Computed values

HfZrO4 (P-4m2), -1% biaxial strain in the (001) plane
functional: WC
volume per atom: 10.9 Å3/atom

CsRb3Cr2F12 (P-4m2)
functional: PBE+U
volume per atom: 19.3 Å3/atom

BaSrRu2O6 (Fm-3m), -1% biaxial strain in the (111) plane
functional: SevenNet-0 (machine-learned potential)
volume per atom: 12.9 Å3/atom

Cd2ZnTe3 (Cmc21), -1% biaxial strain in the (010) plane
functional: GGA-PBEsol
volume per atom: 31.7 Å3/atom

Se (P3221), at 4 GPa
functional: PBE+D4
volume per atom: 21.9 Å3/atom
experiment: Se (P21/c) at ambient pressure: volume = 28.47 Å³/atom (173 K, diffraction)

CoFe (R-3m)
functional: rSCAN
remark: doubtful: it relaxed to a cell whose proportions differ from the given one's by over 8%
volume per atom: 11.5 Å3/atom
experiment: CoFe (Pm-3m): volume = 11.66 Å³/atom (diffraction)

HfSnSe2Te2 (Pm), -2.4% (100) biaxial strain
functional: r²SCAN+D3(BJ)
volume per atom: 28.6 Å3/atom

NiFe (R-3m), +1% (0001) biaxial strain
functional: GGA-PBEsol
volume per atom: 10.9 Å3/atom
experiment: unstrained NiFe (P4/mmm): volume = 11.49 Å³/atom (diffraction)

InBSb2 (R3m)
functional: GGA-PBE
volume per atom: 26.7 Å3/atom

Ru5Cu3 (Im-3m), at 2 GPa
functional: SevenNet-0 (machine-learned potential)
volume per atom: 13.2 Å3/atom

BaSnP2O8 (P-3m1)
functional: PET-OMat-S (machine-learned potential)
volume per atom: 15.3 Å3/atom
experiment: BaSnP2O8 (C2/m): volume = 14.13 Å³/atom (293 K, diffraction)

Pb2STe (P4/mmm)
functional: MACE-MPA-0 (machine-learned potential)
volume per atom: 31.8 Å3/atom

SnTeO4 (Cmmm)
functional: GGA-PBEsol
volume per atom: 13.3 Å3/atom

NaLiS2 (P3m1), P3m1 site ordering, fraction of unlike pairs = 50%
functional: MACE-MPA-0 (machine-learned potential)
volume per atom: 19.9 Å3/atom

Ga8P7As (R3), -2% (0001) biaxial strain
functional: GFN1-xTB (tight binding)
volume per atom: 20.5 Å3/atom

Hf2V2CN3 (C2/m), +1% (100) biaxial strain
functional: GGA-PBEsol
volume per atom: 10.3 Å3/atom

TiFe3O6 (R3)
functional: GGA-PBE
volume per atom: 10.3 Å3/atom

GeSc2SeTe3 (Imm2), ε_[010] = -0.8%, uniaxial
functional: PET-OMat-S (machine-learned potential)
volume per atom: 28.3 Å3/atom

LiC (Immm)
functional: GGA-PBEsol
volume per atom: 11.6 Å3/atom
experiment: volume = 11.99 Å³/atom (diffraction)

IrCuAl2 (P4/mmm), at 2 GPa
functional: LAK
volume per atom: 13.3 Å3/atom

Sc2InGaN4 (P3m1), P3m1 order with 20% unlike pairs
functional: PET-OMat-S (machine-learned potential)
volume per atom: 14.3 Å3/atom

HfZr2SiO8 (I-4), at 15 GPa
functional: GGA-PBE
volume per atom: 10.2 Å3/atom

GeSnO4 (P-4m2)
functional: SevenNet-l3i5 (machine-learned potential)
volume per atom: 11.2 Å3/atom

Rh5B4 (P63/mmc), at 5 GPa
functional: r²SCAN
volume per atom: 10.6 Å3/atom
experiment: Rh5B4 (P63/mmc) at ambient pressure: volume = 10.72 Å³/atom (diffraction)